Q: What does GGA-PBEsol give for Pb<sub>4</sub>SSe<sub>2</sub>Te (space group #47)?
A: The bulk modulus is 53 GPa.

Q: What does MACE-MPA-0+D3(BJ) (machine-learned potential) give for WMoS2Te2 (space group P-6m2)?
A: The bulk modulus is 44 GPa.

Q: What does MACE-MPA-0 (machine-learned potential) give for MoCo<sub>2</sub> (space group #227)?
A: The bulk modulus is 196 GPa.

Task: estimate the optB88-vdW result for SnOS (space group #198).
Answer: bulk modulus 89 GPa

Task: estimate the GFN1-xTB (tight binding) result for Ga<sub>5</sub>AlAs<sub>6</sub> (space group #8).
Answer: bulk modulus 54 GPa

Q: What does GGA-PBEsol give for SiGe (space group P63/mmc)?
A: The bulk modulus is 82 GPa.

Task: estimate the PET-MAD-S 1.6 (machine-learned potential) result for In<sub>2</sub>Ga<sub>3</sub>NAs<sub>4</sub> (space group #160).
Answer: bulk modulus 69 GPa

Q: What does SevenNet-0 (machine-learned potential) give for LiBiO<sub>3</sub> (space group #167)?
A: The bulk modulus is 98 GPa.

Task: estimate the SCAN result for BaTiS<sub>3</sub> (space group #160).
Answer: bulk modulus 69 GPa
In experiments on BaTiS3 (P63/mmc), the bulk modulus is 55.4 GPa (powder, synchrotron XRD in a diamond anvil cell).

Q: What does GGA-PBEsol give for CaF<sub>2</sub> (space group #225)?
A: The bulk modulus is 87 GPa.
Experiment gives it a bulk modulus of 81 GPa (fluorite, isothermal, diamond anvil cell XRD).

Q: What does PET-OMat-S (machine-learned potential) give for Mn<sub>3</sub>Co (space group #123)?
A: The bulk modulus is 137 GPa.

Q: What does MACE-MPA-0 (machine-learned potential) give for In<sub>2</sub>PSb (space group #156)?
A: The bulk modulus is 50 GPa.

Q: What does PBE+D3(BJ) give for BiSbSe<sub>2</sub>Te (space group #160)?
A: The bulk modulus is 40 GPa.
In the lab, BiSbSe2Te (alloy, R-3m) shows a bulk modulus of 46.5 GPa (high-pressure X-ray diffraction).

Q: What does Tersoff (force field) give for GeSi<sub>9</sub> (space group #160)?
A: The bulk modulus is 95 GPa.

Task: estimate the PET-MAD-S 1.6 (machine-learned potential) result for HfNbN<sub>2</sub> (space group #187).
Answer: bulk modulus 238 GPa

Q: What does PET-MAD-S 1.6 (machine-learned potential) give for PtIn2 (space group Fm-3m)?
A: The bulk modulus is 88 GPa.

Q: What does r²SCAN give for Cu<sub>2</sub>O (space group #224)?
A: The bulk modulus is 128 GPa.
Measurements on it find a bulk modulus of 105 GPa.

Task: estimate the GGA-PBEsol result for wurtzite AlN (space group P63mc) (on the lattice of GaN).
Answer: bulk modulus 144 GPa
In the lab, unstrained AlN (wurtzite, P63mc) shows a bulk modulus of 202 GPa.

Q: What does PET-OMat-S (machine-learned potential) give for NaCu<sub>2</sub> (space group #227) (fixed NaPt<sub>2</sub> cell)?
A: The bulk modulus is 29 GPa.

Task: estimate the PET-OMAD-S (machine-learned potential) result for B2 YRh.
Answer: bulk modulus 110 GPa

Q: What does SevenNet-l3i5 (machine-learned potential) give for FeCoNi6 (space group P4/mmm)?
A: The bulk modulus is 202 GPa.

Task: estimate the GGA-PBEsol result for ZnO (space group #166) (fixed NiO cell).
Answer: bulk modulus 302 GPa
Experiment gives unstrained ZnO (P63mc) a bulk modulus of 144.7 GPa (optical interferometry).

Task: estimate the PBE+U result for La2PbSnO6 (space group R-3).
Answer: bulk modulus 85 GPa

Task: estimate the MEAM (force field) result for L12 MnNi3 (space group Pm-3m).
Answer: bulk modulus 175 GPa